Simulation summary

## tetragonal Si2GeC in P-4m2
DFT (PBE) results
V/N: 15.3 Å^3/atom

## diamond (C)
PBE+D3(BJ)-ATM results
V/N: 5.6 Å^3/atom
measured: volume 5.67 Å³/atom (diffraction)

## rhombohedral ordered Hf0.5Zr0.5C in R-3m
SevenNet-l3i5 (machine-learned potential) results
V/N: 12.9 Å^3/atom

## trigonal WSeTe in P-3m1
rev-vdW-DF2 results
V/N: 23.0 Å^3/atom

## anhydrite (CaSO4) in Cmcm
SevenNet-0 (machine-learned potential) results
V/N: 13.2 Å^3/atom
measured: volume 12.73 Å³/atom (diffraction)

## orthorhombic TiIrO4 in Cmmm
DFT (LDA) results
V/N: 10.3 Å^3/atom

## tetragonal ordered Sn0.5Ge0.5O2 in P-421m
rigid-ion Morse (force field) results
V/N: 10.6 Å^3/atom

## In4AlP3As2 in R3m
DFT (PBE) results
V/N: 26.4 Å^3/atom

## trigonal AuCoAs2 in P-3m1
SevenNet-l3i5 (machine-learned potential) results
V/N: 17.1 Å^3/atom

## trigonal Cs2TiF6 in P-3m1
DFT (PBEsol) results
V/N: 18.1 Å^3/atom
measured: volume 18.59 Å³/atom (295 K, diffraction)

## orthorhombic Pb2HfSnO6 in Pmm2
SevenNet-l3i5 (machine-learned potential) results
V/N: 14.4 Å^3/atom

## monoclinic ordered Bi2Se2.5Te0.5 in C2/m
PBE+D3(BJ) results
V/N: 29.0 Å^3/atom

## orthorhombic ordered PtGe0.5Si0.5 in Pmma
DFT (PBEsol) results
V/N: 15.1 Å^3/atom

## tetragonal ordered InAs0.5P0.25Sb0.25 in P-42m
GFN1-xTB (tight binding) results
V/N: 29.2 Å^3/atom

## Al in Fm-3m
DFT (r2SCAN) results
V/N: 15.9 Å^3/atom
measured: volume 16.60 Å³/atom (diffraction)

## TiNbC2 in P4/mmm
DFT (PBEsol) results
V/N: 10.5 Å^3/atom

## rhombohedral LaGaO3 in R-3c
MACE-MPA-0+D3(BJ) (machine-learned potential) results
V/N: 11.9 Å^3/atom
measured: volume 11.91 Å³/atom (diffraction)

## monoclinic AgSbS3 in C2/m
PBE+D3(BJ) results
remark: doubtful: it relaxed to a cell whose proportions differ from the given one's by over 8%
V/N: 23.0 Å^3/atom

## cubic Ba6N2AsP in Fm-3m
PET-OMAD-S+D3(BJ) (machine-learned potential) results
V/N: 29.2 Å^3/atom

## hexagonal CoZn in P63/mmc
DFT (PBE) results
V/N: 12.3 Å^3/atom

## orthorhombic PdNiSi2 in Pmn21
SevenNet-l3i5 (machine-learned potential) results
V/N: 13.7 Å^3/atom

## B1 AgBr
SevenNet-0 (machine-learned potential) results
V/N: 25.1 Å^3/atom
measured: volume 24.07 Å³/atom (diffraction)

## bcc V
DFT (PBEsol) results
V/N: 12.9 Å^3/atom
measured: volume 13.86 Å³/atom (diffraction)

## tetragonal TiNbO4 in I-4m2
PET-OMat-S (machine-learned potential) results
V/N: 12.9 Å^3/atom